crystal & symmetry & theory & result & observed \\
\hline
demicheleite-(I) (bismuth sulfoiodide) & - & r2SCAN+D4 & calculated least direct gap 2.15 eV & smallest direct gap = 1.63 eV (room-temperature photoluminescence peak) \\
silver indium sulfide & R-3m, rhombohedral & r2SCANh & calculated least direct gap 1.01 eV; density 5.98 g/cm³; energy above competing phases 52 meV/atom & AgInS2 (chalcopyrite, I-42d): band gap = 1.9 eV, density = 4.97 g/cm³ \\
lithium thiophosphate & Cmc21, orthorhombic & DFT-HSE06 & calculated least direct gap 3.93 eV & - \\
AgFeF5 & C2/c & r2SCAN+U & calculated least direct gap 1.22 eV & - \\
InThF7 & C2 & DFT-HSE06 & calculated least direct gap 7.08 eV; density 5.91 g/cm³ & - \\
cubic rubidium borohydride & F-43m, cubic & DFT-HSE06 & calculated least direct gap 7.45 eV & - \\
yttrium pyrosilicate & P21/c, monoclinic & DFT-HSE06 & calculated least direct gap 6.73 eV & - \\
Au1 K1 Rb2 Se2 & R3m, rhombohedral & DFT-HSE06 & calculated least direct gap 3.43 eV & - \\